crystal & symmetry & theory & remark & result & experiment \\
\hline
BaMn2N2 & Immm & r²SCAN & - & magnetization M 0.00 Bohr magnetons per atom & - \\
P2O5 & Pmn21 & r²SCAN+rVV10 & - & atomic volume 12.1 Å³ per atom & P2O5 (Pnma): volume = 11.69 Å³/atom (diffraction) \\
ramsdellite MnO2 & - & r²SCAN & - & modulus of rigidity (G) 87 GPa; modulus of elasticity 220 GPa & - \\
Ag2InSbO6 & Pnnn & r²SCAN+rVV10 & the magnetic order is undecided & maximum local magnetic moment 0.47 Bohr magnetons; net magnetization 0.10 T; energy of the lowest non-ferromagnetic order relative to the ferromagnetic state 0.0 meV per magnetic atom & - \\